DFT results

Na6SbBi (P-6m2, no. 187) by r²SCAN (remark: doubtful) => mean clamped-ion dielectric constant 8.219, directionally averaged long-wavelength refractive index 2.867
Ge3Si3N8 (Imm2), +3% biaxial strain in the (001) plane by r²SCAN => mean clamped-ion dielectric constant 5.671, directionally averaged long-wavelength refractive index 2.381
4H-SiC (P63mc) by GGA-PBE => mean clamped-ion dielectric constant 7.067; vs lab value: electronic permittivity = 6.78 (4H, along c)
GeSi2N4 (Pm, no. 6) by r²SCAN => mean clamped-ion dielectric constant 4.289
Janus SnSSe (P3m1, no. 156), +3.6% axial strain along [11-20] at fixed cross-section by PBE+D3(BJ) (remark: doubtful) => mean clamped-ion dielectric constant 10.22, directionally averaged long-wavelength refractive index 3.197
layered LiCoO2 (R-3m), +3% uniaxial strain along [0001] by GGA-PBEsol (remark: doubtful) => mean clamped-ion dielectric constant 8.667, directionally averaged long-wavelength refractive index 2.944
strontium magnesium tetrafluoride (Cmc2_1, no. 36) by r2SCAN+D4 => mean clamped-ion dielectric constant 2.066, directionally averaged long-wavelength refractive index 1.437
rock salt strontium monotelluride by PBE+D3 => mean clamped-ion dielectric constant 6.058, directionally averaged long-wavelength refractive index 2.461, double refraction (n_e − n_o) 0.000; vs lab value: refractive index = 2.408 (at 589 nm)
RbCaInP2 (P-4m2, no. 115) by GGA-PBEsol (remark: doubtful) => mean clamped-ion dielectric constant 6.686
CaCdZnSe3 (P3m1, no. 156) by GGA-PBEsol (remark: doubtful) => mean clamped-ion dielectric constant 6.476, directionally averaged long-wavelength refractive index 2.545
InGa3AlP5 (R3m, no. 160), (0001) biaxial strain, ε_∥ = +2.25%, ε_⊥ = 0 by GGA-PBEsol (remark: doubtful) => mean clamped-ion dielectric constant 10.63, directionally averaged long-wavelength refractive index 3.261
W2MoO9 (P-3m1, no. 164) by GGA-PBE (remark: doubtful) => mean clamped-ion dielectric constant 11.12
2H-copper indium oxide by GGA-PBEsol (remark: doubtful) => mean clamped-ion dielectric constant 5.511, directionally averaged long-wavelength refractive index 2.348
zinc blende gallium mononitride by GGA-PBE => mean clamped-ion dielectric constant 6.245, directionally averaged long-wavelength refractive index 2.499, double refraction (n_e − n_o) 0.000; vs lab value: electronic permittivity = 5.35 (zinc blende, single crystal, 300 K), refractive index = 2.5 (zincblende, at 413 nm)
NaMgP (P6_3mc, no. 186) by LDA (remark: doubtful) => mean clamped-ion dielectric constant 7.474, directionally averaged long-wavelength refractive index 2.734
NaBiS2 (R-3m) by r2SCAN+D3(BJ)-ATM => mean clamped-ion dielectric constant 7.613
Sc4GaN5 (Immm) by GGA-PBEsol (remark: doubtful) => mean clamped-ion dielectric constant 10.76, directionally averaged long-wavelength refractive index 3.280
antiperovskite Na3OCl, -1% (001) biaxial strain by GGA-PBE => mean clamped-ion dielectric constant 2.880, directionally averaged long-wavelength refractive index 1.697, double refraction (n_e − n_o) 0.003
Na4HgP2 (R-3m, no. 166) by GGA-PBEsol (remark: doubtful) => mean clamped-ion dielectric constant 6.082, directionally averaged long-wavelength refractive index 2.466
t-hafnium dioxide, -2% (001) biaxial strain by GGA-PBEsol => mean clamped-ion dielectric constant 4.978, directionally averaged long-wavelength refractive index 2.231, double refraction (n_e − n_o) -0.070; vs lab value: unstrained HfO2 (phase not stated): electronic permittivity = 4 (from refractive index squared), refractive index = 2.08 (at 480 nm)
cesium calcium tribromide (P6_3/mmc, no. 194) by GGA-PBE => mean clamped-ion dielectric constant 2.809, directionally averaged long-wavelength refractive index 1.676, double refraction (n_e − n_o) 0.027
MgTe3 (P-42_1m, no. 113) by GGA-PBEsol (remark: doubtful) => mean clamped-ion dielectric constant 19.91, directionally averaged long-wavelength refractive index 4.462
silver monoiodide (F-43m, no. 216), +3% (001) biaxial strain by GGA-PBE (remark: doubtful) => mean clamped-ion dielectric constant 5.097, directionally averaged long-wavelength refractive index 2.258; vs lab value: unstrained AgI (sphalerite, F-43m): refractive index = 2.22 (at 589 nm); unstrained AgI (zincblende, F-43m): electronic permittivity = 4.9
spinel trizirconium tetranitride by GGA-PBEsol (remark: doubtful) => mean clamped-ion dielectric constant 11.04, directionally averaged long-wavelength refractive index 3.323; vs lab value: Zr3N4 (phase not stated): refractive index = 3.2
wurtzite cadmium(II) sulfide (P6_3mc, no. 186), -0.8% (0001) biaxial strain by GGA-PBE (remark: doubtful) => mean clamped-ion dielectric constant 6.115, directionally averaged long-wavelength refractive index 2.473; vs lab value: unstrained CdS (hexagonal, 6mm, P63mc): refractive index = 2.48 (at 630 nm, uniaxial); unstrained CdS (hexagonal, P63mc): electronic permittivity = 5.3 (298 K)
Rb2Ni3S4 (Fmmm, no. 69) by GGA-PBEsol (remark: doubtful) => mean clamped-ion dielectric constant 7.285, directionally averaged long-wavelength refractive index 2.699
CdMgSTe (R3m, no. 160), (10-10) biaxial strain, ε_∥ = +3%, ε_⊥ = 0 by GGA-PBE (remark: doubtful) => mean clamped-ion dielectric constant 6.489, directionally averaged long-wavelength refractive index 2.547
AlIn3P4 (P-43m) by GGA-PBEsol (remark: doubtful) => mean clamped-ion dielectric constant 10.32, directionally averaged long-wavelength refractive index 3.213
Zn3SeTe2 (Imm2, no. 44) by GGA-PBEsol (remark: doubtful) => mean clamped-ion dielectric constant 8.688, directionally averaged long-wavelength refractive index 2.948
Sc2InN3 (P-3m1), +2% uniaxial strain along [0001] by r2SCAN+D3(BJ) => mean clamped-ion dielectric constant 8.444, directionally averaged long-wavelength refractive index 2.906, double refraction (n_e − n_o) -0.009
silver aluminium oxide (P6_3/mmc, no. 194), +4.5% (0001) biaxial strain by GGA-PBE => mean clamped-ion dielectric constant 5.601, directionally averaged long-wavelength refractive index 2.367, double refraction (n_e − n_o) -0.152
zinc germanium dinitride (R-3m, no. 166) by GGA-PBE (remark: doubtful) => mean clamped-ion dielectric constant 8.984, directionally averaged long-wavelength refractive index 2.997; vs lab value: ZnGeN2 (alloy, P63mc): refractive index = 2.35 (film, at 632.8 nm, rutile prism coupling)